{"formula": "erbium monosilicide", "sg": "Cmcm", "xc": "PET-OMat (a learned potential that was trained on PBE), at its own relaxed structure and not DFT's", "volume [Å³/atom]": 21.0, "expt.": "volume = 20.52 Å³/atom (diffraction)"}
{"formula": "gallium arsenide", "xc": "LAK", "elastic constant C33 [GPa]": 114, "elastic constant C44 [GPa]": 62.7, "elastic constant C66 [GPa]": 62.7, "expt.": "C44 = 59.44 GPa (β-ZnS type, single crystal, 298 K)"}
{"formula": "lanthanum oxytelluride", "sg": "I4/mmm", "xc": "HSEsol", "lattice constant a [Å]": 4.083, "lattice constant c [Å]": 12.985, "expt.": "a = 4.12, c = 13.1 Å (tetragonal)"}
{"formula": "layered perovskite Sr2RuO4", "sg": "I4/mmm", "xc": "HSEsol", "lattice constant a [Å]": 3.839, "lattice constant c [Å]": 12.578, "expt.": "a = 3.87, c = 12.74 Å (K2NiF4 type)"}
{"formula": "rock-salt SrSe", "sg": "Fm-3m", "xc": "BLYP", "formation energy [eV/atom]": -2.18, "expt.": "formation enthalpy = -385.8 kJ/mol (298 K)"}
{"formula": "ZrPt", "sg": "Cmcm", "xc": "vdW-DF2", "formation energy [eV/atom]": -1.15, "expt.": "formation enthalpy = -190 kJ/mol"}
{"formula": "zinc-blende CdTe", "sg": "F-43m", "xc": "PBE", "TO phonon at Γ [cm⁻¹]": 130, "expt.": "zone-centre TO phonon = 142 cm⁻¹ (zincblende, 77 K)"}
{"formula": "helvite (Be3Mn4Si3O12S)", "xc": "LAK", "spin moment of Mn [μB]": 4.09}
{"formula": "schafarzikite (FeSb2O4)", "xc": "r2SCAN+U, corrected for spin-orbit coupling", "formation energy [eV/atom]": -1.50}
{"formula": "arsenic pentoxide", "sg": "P212121", "xc": "PBEsol", "volume [Å³/atom]": 12.4, "expt.": "volume = 12.07 Å³/atom (diffraction)"}
{"formula": "Rh2FeSn", "sg": "I4/mmm", "xc": "vdW-DF3-opt2", "lattice constant a [Å]": 4.111, "lattice constant c [Å]": 7.051, "expt.": "a = 4.15, c = 6.912 Å (tetragonally distorted Heusler, 293 K)"}
{"formula": "gallium fluoride", "sg": "R-3c", "xc": "HSE06+D3", "calculated least direct gap [eV]": 7.76, "expt.": "band gap = 9.8 eV"}
{"formula": "LiBaB9O15", "sg": "R-3c", "xc": "LDA", "volume [Å³/atom]": 11.0, "expt.": "volume = 11.37 Å³/atom (293 K, diffraction)"}
{"formula": "CaMn2O4", "sg": "Pbcm", "xc": "vdW-DF2", "lattice constant a [Å]": 3.283, "lattice constant b [Å]": 10.247, "lattice constant c [Å]": 9.836, "expt.": "a = 3.158, b = 9.992, c = 9.674 Å (orthorhombic postspinel, 300 K, Pbcm setting, powder XRD, on the paper's own axes)"}
{"formula": "KAg2SbS4", "sg": "I-42m", "xc": "PBEsol", "volume [Å³/atom]": 24.7, "expt.": "volume = 25.01 Å³/atom (diffraction)"}
{"formula": "orthorhombic perovskite strontium plumbate", "xc": "HSE06", "volume [Å³/atom]": 14.5, "expt.": "volume = 14.54 Å³/atom (diffraction)"}
{"formula": "cubic cobalt(II,III) oxide", "xc": "HSEsol", "calculated least direct gap [eV]": 3.39}
{"formula": "stibnite antimony trisulfide", "xc": "r2SCAN+rVV10", "electronic permittivity": 11.2, "expt.": "electronic permittivity = 9.5 (along c, 320 K, infrared reflectance)"}
{"formula": "Na2Ga2GeS6", "sg": "Fdd2", "xc": "revPBE", "volume [Å³/atom]": 25.9, "expt.": "volume = 23.31 Å³/atom (293 K, diffraction)"}
{"formula": "indium phosphide", "xc": "HSE06+D3", "isotropic shear modulus [GPa]": 35.9, "isotropic Young's modulus [GPa]": 93.1, "isotropic Poisson's ratio": 0.296, "elastic constant C11 [GPa]": 107, "elastic constant C12 [GPa]": 60.8, "elastic constant C13 [GPa]": 60.8, "expt.": "shear modulus = 33 GPa, Young's modulus = 92 GPa (zincblende, single crystal, 300 K, any direction within (111) plane, derived from measured elastic constants, ultrasound velocity), Poisson's ratio = 0.36, C11 = 101.1 GPa (298 K), C12 = 57.6 GPa (cubic ZnS structure)"}
{"formula": "AsSeI", "sg": "P21/c", "xc": "PBE", "formation energy [eV/atom]": -0.19}
{"formula": "zincblende silver iodide", "xc": "r2SCAN+D4", "lattice constant a [Å]": 6.539, "expt.": "a = 6.47 Å (cF8)"}
{"formula": "MnIrSn", "sg": "F-43m", "xc": "rVV10", "formation energy [eV/atom]": -0.05}
{"formula": "GdPd", "sg": "Cmcm", "xc": "r2SCAN", "net magnetic moment [μB/atom]": 3.72}
{"formula": "2H-molybdenum diselenide", "sg": "P63/mmc", "xc": "HSEsol", "formation energy [eV/atom]": -0.80, "expt.": "formation enthalpy = -234.4 kJ/mol, or -0.8098 eV/atom (298 K, fluorine combustion calorimetry)"}
{"formula": "rhombohedral germanium telluride", "xc": "BLYP", "calculated least direct gap [eV]": 1.13}
{"formula": "La4Cu6MnS10", "sg": "P-1", "xc": "LAK", "formation energy [eV/atom]": -1.43}
{"formula": "bismuth selenoiodide", "sg": "Pnma", "xc": "PBE0", "calculated band gap [eV]": 2.89, "expt.": "optical gap = 1.3 eV (light polarised E parallel to c)"}
{"formula": "bowieite (rhodium(III) sulfide)", "case": "on the r2SCAN structure", "xc": "PBEsol with its own U and V", "calculated band gap [eV]": 0.76, "expt.": "band gap = 0.8 eV (orthorhombic, thermal gap)"}
{"formula": "zirconium silicon sulfide", "sg": "P4/nmm", "xc": "LAK", "isotropic shear modulus [GPa]": 88.1, "isotropic Young's modulus [GPa]": 213, "isotropic Poisson's ratio": 0.212, "elastic constant C11 [GPa]": 269, "elastic constant C12 [GPa]": 64.3, "elastic constant C13 [GPa]": 79.5}
{"formula": "lithium metasilicate", "sg": "Cmc21", "case": "on the r2SCAN structure", "xc": "QSGW", "calculated least direct gap [eV]": 11.01}
{"formula": "cubic rubidium calcium fluoride", "xc": "BEEF-vdW", "elastic constant C33 [GPa]": 91.8, "elastic constant C44 [GPa]": 21.6, "elastic constant C66 [GPa]": 21.6}